First-principles data

Compound; Symmetry; Case; Functional; Net moment [μB/atom]; experiment
sodium ferrite (NaFeO2); C2/m, no. 12; -; PBEsol; 0.00; NaFeO2 (R-3m): saturation moment per atom 1.25 μB (in a saturating field, pulsed-field magnetization to 25 T)
Zn2MnSi; Fm-3m, no. 225; P = 12 GPa; PBEsol; 0.81; -
Rb2Ni3PbF12; R-3m; -; r²SCAN; 0.11; -
Mn2Ni5P7; Cmc21, no. 36; -; PBE; 0.04; -
iron(III) oxide (Fe2O3); R-3c, no. 167; -; LDA; 0.40; saturation moment per atom 0.002 μB (α (hematite), in a saturating field, along perpendicular to [111], weak ferromagnetic moment of canted antiferromagnet)
NaCoHf2F11; C2/m, no. 12; -; r²SCAN; 0.20; -
iron digermanide (FeGe2); Fmmm, no. 69; (001) plane strained biaxially by +1%; PBEsol; 0.00; -
Mn4SnSiO8; I-4m2, no. 119; -; PBE+U; 0.00; -